Crystal & Space group & System & measured & Functional & Remark & Result \\
\hline
rhombohedral MnSe & R3̄m, no. 166 & +1% (0001) biaxial strain & - & DFT (PBE) & - & total magnetic moment per atom 0.00 Bohr magnetons per atom \\
In3AlO6 & R3 & +1.5% biaxial strain in the (11-20) plane, other dimensions held & - & DFT (r2SCAN) & - & average nearest-neighbor distance 2.012 angstrom; minimum first-shell distance around In 2.120 angstrom; maximum first-shell In–neighbour separation r_max 2.321 angstrom \\
trigonal SnSi₅C₆ & P3m1, no. 156 & - & - & GW (G0W0 from PBEsol) & - & computed E_gap 1.43 eV \\
orthorhombic HfMnO₂S₂ & Cmmm, no. 65 & at p = 16 GPa & - & DFT (PBE) & - & total magnetic moment per atom 0.49 Bohr magnetons per atom \\
NaLiS2 & P3m1 & +1.5% biaxial strain in the (0001) plane & - & DFT (PBEsol) & - & mean atomic volume 19.5 Å³ per atom \\
tetragonal LaMnGa₂ & P4/mmm, no. 123 & +1.2% (001) biaxial strain & - & MACE-MPA-0 (machine-learned potential) & - & strain energy per atom 1.564 meV atom⁻¹; direction-averaged in-plane stress σip (positive for tension) 1.042 GPa \\
tetragonal Ge₃Sn & P4̄m2, no. 115 & - & - & PET-OMAD-S (machine-learned potential) & - & ΔEf 0.04 eV atom⁻¹ \\
rhombohedral CoNiGe₄ & R3̄m, no. 166 & - & - & LAK & doubtful: it includes the strain energy of another functional's geometry & ΔEf 0.05 eV atom⁻¹ \\
tetragonal SnGeS₄ & I4̄, no. 82 & uniaxial strain ∥ [100]: +1.6% & - & mBJ & doubtful & hole conductivity effective mass (directional harmonic mean) 0.856 m₀ \\
HfO2 & Pnma & on the lattice of TiO2 & HfO2 (phase not stated): static permittivity 25 (gate dielectric) & DFT (PBE) & - & static εr 6.8 \\
cubic Bi & Fm3̄m, no. 225 & - & Bi (R-3m): volume 35.39 Å³/atom (diffraction) & DFT (PBEsol) & - & mean atomic volume 30.2 Å³ per atom \\
monoclinic Li₄Cl₃Br & C2/m, no. 12 & +3% (001) biaxial strain, out-of-plane dimension fixed & - & HSE06@PBE & - & computed smallest valence-to-conduction band gap at the same k-point 6.573 eV \\
trigonal Al₃NPAs & P3m1, no. 156 & uniaxially strained by +2.4% along [0001], zero transverse strain & - & PET-OMat-S+D3(BJ) (machine-learned potential) & - & strain energy per atom 6.606 meV atom⁻¹; uniaxial stress (tension positive) 4.925 GPa \\
L12 Ni₃Fe & - & at p = 5 GPa & Ni3Fe (Pm-3m) at ambient pressure: saturation moment per atom 1.183 μB (magnetic induction) & DFT (r2SCAN) & - & total magnetic moment per atom 1.31 Bohr magnetons per atom \\
monoclinic AlSe & C2/m, no. 12 & - & - & rev-vdW-DF2 & - & lowest zone-center optical phonon frequency (negative if imaginary) 112.2 cm-1 \\
rhombohedral CaAsTe₃ & R3̄, no. 148 & - & - & PBE+D3(BJ) & - & mean atomic volume 32.6 Å³ per atom \\
tetragonal SrZrO₃ & P4/mbm, no. 127 & - & - & vdW-DF-C09 & - & E − E(Pnma) 17.04 meV atom⁻¹ \\
orthorhombic AlB₃N₄ & Imm2, no. 44 & - & - & r2SCAN+D3(BJ) & - & maximum first-shell Al–neighbour separation r_max 1.687 angstrom \\
tetragonal PbSnSTe & P4/mmm, no. 123 & - & - & optB88-vdW & - & ΔEf -0.42 eV atom⁻¹ \\
rhombohedral NaYAsBr & R3m, no. 160 & +1% (0001) biaxial strain & - & PET-OMAD-S (machine-learned potential) & - & mean atomic volume 26.8 Å³ per atom \\
TiVS₄ & - & nanosheet, same cell size and shape as HfVS₄ & - & DFT (PBE) & - & density of states within about 0.2 eV of the Fermi energy 0.495 states/eV per atom; spin polarization near the Fermi level 87.56 %; largest atomic spin magnetic moment 0.936 μB \\
monoclinic CdMnSe₂ & Pm, no. 6 & +2% (100) biaxial strain & - & DFT (r2SCAN) & - & mean atomic volume 27.6 Å³ per atom \\
SrAgCrF6 & P-31c & - & - & PBE+U & - & total magnetic moment per atom 0.33 Bohr magnetons per atom \\
monoclinic InGa₂AlO₆ & Cm, no. 8 & - & - & MACE-MPA-0 (machine-learned potential) & - & lowest zone-center optical phonon frequency (negative if imaginary) 86.71 cm-1 \\